We ran PBEsol on SrPd₂SiP in I4mm, #107 (remark: without LO-TO splitting) and found that its highest optical phonon frequency at Γ is 356 cm-1. We ran MACE-MPA-0 (machine-learned potential) on NaSiH in P2₁/m, #11 and found that its E_f is -0.1 eV atom⁻¹. When pyrite-type silicon dioxide in Pa3̄, #205 (at 3 GPa) is calculated with r²SCAN, the mean atomic volume is 7 Å³/atom. Experiment gives SiO2 (P3221) at ambient pressure a volume of 12.54 Å³/atom (diffraction). When Ca₂Cd₃Se₄Te in Cm, #8 is calculated with CAM-B3LYP, the calculated minimum direct band gap is 4.338 eV. We ran PBEsol on WTiZrSnS8 in P-1 and found that its bulk modulus is 36 GPa. When MgZnHg2SeTe3 in Pmm2 is calculated with M05-2X, the calculated minimum direct band gap is 3.372 eV. We ran r2SCAN+SOC on Y₂NS in R3m, #160 and found that its mean atomic volume is 18 Å³/atom. We ran r2SCAN+rVV10 on CaMnCr₄Se₈ in F4̄3m, #216 (+0.5% uniaxial strain parallel to [111]) and found that its magnetization M is 1.2 μB per atom. When Ba2Ag5BiSe6 in C2/m is calculated with r²SCAN, the mean atomic volume is 26 Å³/atom. We ran HSE06+D3(BJ) on ordered AlI₀.₅Br₀.₅ in C2/m, #12 and found that its E_f is -0.6 eV atom⁻¹. We ran r²SCAN on Ru₂Cu in I4/mmm, #139 (at the lattice parameters of Ru₂Pt) and found that its density of states N(E) averaged over approximately EF ± 0.2 eV is 0.889 states/eV per atom, its mean magnitude of the group velocity on the Fermi surface is 4.861 10⁵ m/s, its direction-averaged Drude plasma frequency is 6.730 eV, its intraband plasma energy for polarisation parallel to the basal plane is 7.327 eV, its Drude plasma energy ħω_p along the c axis is 5.340 eV and its ⟨ρλ⟩ (orientational average) is 6.053 10⁻¹⁶ Ω m². We ran PBEsol on LiMgPdSn-type MnCoNiAl and found that its magnetization M is 1.2 μB per atom. Measurements on MnCoNiAl (alloy, Pm-3m) find a saturation moment per atom of 1.17 μB (0 K, VSM at 1.5 T). When Cs₂K₂ZnSb₂ in R3̄m, #166 is calculated with r²SCAN, the harmonic mean of the directional hole effective masses is 1.537 mₑ. We ran PBEsol on RbSnInF₆ in P1, #1 and found that its calculated minimum direct band gap is 3.910 eV. We ran PBEsol on CuAgZnGeS₄ in I4̄, #82 (at the lattice parameters of CuAgZnSnS₄) (remark: without LO-TO splitting) and found that its highest optical phonon frequency at Γ is 329 cm-1. We ran PBEsol on MoCoRh₅In in Pmmm, #47 and found that its E_f is -0.2 eV atom⁻¹. When ScIr₂Ga in Fm3̄m, #225 is calculated with HSE12, the density of states N(E) averaged over approximately EF ± 0.2 eV is 0.059 states/eV per atom. When Al3NAs2 in I-4m2 (+3% biaxial strain in the (001) plane) is calculated with GW (G0W0@r2SCAN), the calculated E_gap is 1.6 eV. When Mo₂TaNbC₄ in Pmm2, #25 is calculated with HSE06, the density of states N(E) averaged over approximately EF ± 0.2 eV is 0.398 states/eV per atom. When InGa3P2As2 in P3m1 (at 1 GPa) is calculated with PBEsol, the mean atomic volume is 22 Å³/atom. We ran HSE06 on Cu₂TlGaSe₄ in I4̄, #82 (remark: doubtful: it includes the strain energy of another functional's geometry) and found that its formation energy referenced to the I4̄2d phases of CuGaSe₂ and CuTlSe₂ is 5.173 meV per atom. We ran r2SCAN+rVV10 on ZrFeNiSi₂ in I4̄m2, #119 and found that its mean atomic volume is 13 Å³/atom. When β1-Cu₃Al in Fm3̄m, #225 is calculated with r²SCAN, the lattice parameter a is 5.782 Å, the crystallographic density Dx is 7.477 g/cm^3 and the mean distance to the closest neighbouring atom is 2.504 Å. In experiments on it, a = 5.84 Å (DO_3). We ran r²SCAN on MgZn₂S₂Te in P3m1, #156 and found that its calculated minimum direct band gap is 1.002 eV.